With DFT (LDA), we obtain for a sheet of InS (two layers, turned 180°, S over In) an ionization potential of 6.30 eV.
Experimentally, Ag (Fm-3m) has a band gap of 0 eV (a metal, no gap). With r2SCAN+D3(BJ), we obtain for 2H-Ag a calculated band gap of 0.00 eV.
Calculations on Mg₂RbAgF₆ [P4/mmm, tetragonal] (1 + 1 superlattice) with PET-MAD-S 1.6+D3(BJ) (machine-learned potential) yield a volume of 12.4 Å³ per atom.
With HSE06@PBE, we obtain for a two-dimensional (2D) nanosheet of SnSe₂ (two layers, parallel, Se over Sn) an ionization potential of 6.43 eV.
With PET-OMat-S (machine-learned potential), we obtain for AgNiPdSn [P3m1, trigonal] a volume of 19.0 Å³ per atom.
With SCAN, we obtain for ScBN₂ [P3m1, trigonal] a hole mass (harmonic mean over directions) of 1.026 m_e.
With PET-OMat-S (machine-learned potential), we obtain for ZrNbCN [Pmmm, orthorhombic] (3 + 3 superlattice) a bulk modulus of 252 GPa.
Calculations on infinite-layer SrCoO₂ with BLYP yield a net moment of 0.53 μB per atom.
With EAM (force field), we obtain for CoPt₂Ni [Pmmm, orthorhombic] a bulk modulus of 224 GPa.
Calculations on ordered Mo₀.₅W₀.₅S₁.₅Se₀.₅ [P3m1, trigonal] (2 + 2 superlattice) with PBE0@PBE yield a calculated band gap of 1.86 eV.
With DFT (PBE), we obtain for TaCo₂Al [P4/mmm, tetragonal] a calculated band gap of 0.00 eV.
Calculations on CsCl-type CsBr [Pm3̄m, cubic] with AM05 yield a volume of 41.0 Å³ per atom.